Calculated properties

Compound  Symmetry  System  Theory  Remark  Result  observed
Ag13Te (silver telluride)  P-1, #2  -  r²SCAN+rVV10  -  modulus of rigidity (G) 26 GPa; E-modulus 71 GPa  -
InGaO3 (indium gallium oxide)  R3m, #160  -  r2SCAN  -  bulk modulus B_0 197 GPa  -
Fe-Al-Sn compound Fe6AlSn  P4/mmm, #123  -  r2SCAN  -  bulk modulus B_0 149 GPa  -
NaNiAsO4  R-3, #148  -  r²SCAN+U+rVV10  -  modulus of rigidity (G) 38 GPa; E-modulus 99 GPa  -
MgHfGe3O9  P-1, #2  V(O)[0] defect, O-rich  r2SCAN  -  E_f 4.33 eV  -
NaSrMoReO8  I-4, #82  -  HSE06  -  total magnetic moment per atom 0.00 Bohr magnetons per atom  -
(H3O)3Cd3(HCl)3I6ClF2  Cm  (001) surface  r²SCAN+rVV10  from the mean of two unlike faces  ionization potential (semilocal DFT) 6.38 eV; E_vac − E_CBM (semilocal DFT) 3.76 eV  -
KBaScPoO6  P4/nmm, #129  -  r2SCAN  -  modulus of rigidity (G) 84 GPa; E-modulus 207 GPa  -
Ta3O6N  Cm, #8  -  HSE06  -  formation enthalpy -2.67 eV/atom  -
SrFeO4 (strontium iron oxide)  P21/c, #14  element: O  r2SCAN  -  E_f(V_O) at the surface 1.36 eV  -
LiTl11Pa4F32 (lithium thallium protactinium fluoride)  Pm, #6  -  PBE0  -  volume 19.6 Å³ per atom  -
Y2ZnSe4 (yttrium zinc selenide)  P63mc, #186  -  r²SCAN+rVV10  -  formation enthalpy -1.76 eV/atom  -
Na22Ge4S9  P1, #1  -  r2SCAN  -  ρ_calc 2.03 g/cm3; ΔE vs. competing phases 75 meV/atom; cohesive energy (E_coh) 2.84 eV/atom  -
K3VO4 (potassium vanadium oxide)  P213, #198  -  r2SCAN  -  volume 17.7 Å³ per atom  K3VO4 (I-42m): volume = 17.82 Å³/atom (diffraction)
Ba8Hf3Nb4O24 (barium hafnium niobium oxide)  Pm-3m, #221  -  HSE06  -  total magnetic moment per atom 0.00 Bohr magnetons per atom  -
Ca3AlAs3 (calcium aluminum arsenide)  Pnma, #62  -  HSE06  -  calculated band gap E_g 1.32 eV  -